Within WC, monoclinic CdZnSi2As4 (space group C2, no. 5) is found to have a theoretical bandgap of 0.8 eV.

monoclinic TlKMg2Cs2Te4 (space group Cm, no. 8) was studied in AM05, where its theoretical bandgap equals 1.8 eV.

A film with its surfaces parallel to the (11-20) planes of Cu2AgRu (around 8 angstroms thick, outermost silver swapped out for magnesium) was studied in HSE06 hybrid DFT, where its theoretical bandgap equals 0.0 eV.

When bulk Al2Ru (Fddd) is measured, the band gap is 0.3 eV (polycrystal, 95% dense, Arrhenius fit of resistivity above 500 K). Within HSE06 hybrid DFT, the (100) surface of orthorhombic Al2Ru (space group Fddd, no. 70) (5.9 Å thick layer) is found to have a theoretical bandgap of 0.0 eV.

The (100) surface of tetragonal Ga4Ca (space group I4/mmm, no. 139) (10.8 Å thick layer) was studied in r2SCAN meta-GGA, where its theoretical bandgap equals 0.0 eV.

Within HSEsol+SOC, the (10-10) surface of hexagonal GaIn2Mg6 (space group P-62m, no. 189) (13.9 Å thick layer) is found to have a theoretical bandgap of 0.0 eV.

Within optB88-vdW, monoclinic Sn5Si4Ge (space group Cm, no. 8) is found to have a theoretical bandgap of 0.0 eV.

monoclinic Bi6Y5La (space group C2/m, no. 12) was studied in HISS, where its theoretical bandgap equals 0.0 eV.

Within HSE06 hybrid DFT, the (10-10) surface of Sc3Pt2Ag3 (space group P-62m) (18.8 Å film) is found to have a theoretical bandgap of 0.0 eV.

Within HSEsol, a film with its surfaces parallel to the (10-11) planes of Mo3Ti4 (approximately 11 Å thick, {433} in cubic notation, with niobium replacing the outermost titanium) is found to have a theoretical bandgap of 0.0 eV.

Within DFT-LDA, the (001) surface of tetragonal TiZrN2 (space group I41/amd, no. 141) (6.6 Å thick layer) is found to have a theoretical bandgap of 0.0 eV.

A film with its surfaces parallel to the (010) planes of Co2Ge3 (around 10 angstroms thick, outermost germanium swapped out for aluminum) was studied in HSE06 hybrid DFT, where its theoretical bandgap equals 0.0 eV.

Within HISS, the (11-20) surface of InAl3PAs3 (space group R3m) (8.1 Å film) is found to have a theoretical bandgap of 2.2 eV.

The (010) surface of orthorhombic ZnMgS2 (space group Pnma, no. 62) (5.5 Å thick layer) was studied in DFT-LDA, where its theoretical bandgap equals 1.9 eV.

Within HSEsol, the (11-20) surface of rhombohedral Al4RhYGe2 (space group R-3m, no. 166) (8.2 Å thick layer) is found to have a theoretical bandgap of 0.0 eV.

rhombohedral MgCs4P2 (space group R-3m, no. 166) was studied in HSE06 hybrid DFT, where its theoretical bandgap equals 1.1 eV.

The (100) surface of orthorhombic perovskite zinc metagermanate (7.6 Å thick layer) was studied in HSE12s, where its theoretical bandgap equals 3.6 eV.

Within DFT-LDA, the (100) surface of monoclinic Ag7Au3 (space group C2/m, no. 12) (14.4 Å thick layer) is found to have a theoretical bandgap of 0.0 eV.

Within HSE06 hybrid DFT, the (11-20) surface of rhombohedral AlGa3P2Sb2 (space group R3m, no. 160) (10.2 Å thick layer) is found to have a theoretical bandgap of 1.1 eV.

Within HSE06 hybrid DFT, the (001) surface of orthorhombic Sr3SeTe2 (space group Immm, no. 71) (6.9 Å thick layer) is found to have a theoretical bandgap of 1.7 eV.

Within SOGGA, a film with its surfaces parallel to the (001) planes of Cu2NiTi (film thickness ca. 10 Å, Miller indices {001} in the underlying tetragonal lattice, Ag substitution at the outermost Cu positions) is found to have a theoretical bandgap of 0.0 eV.

monoclinic Pd5Ge (space group C2/m, no. 12) was studied in HSE06 hybrid DFT, where its theoretical bandgap equals 0.0 eV.

Within HSE12s, ZrCo2Al (space group Fm-3m) is found to have a theoretical bandgap of 0.0 eV.

Within DFT (PBEsol), the (010) surface of monoclinic TmNaS2O8 (space group P21/m, no. 11) (6.9 Å thick layer) is found to have a theoretical bandgap of 0.1 eV.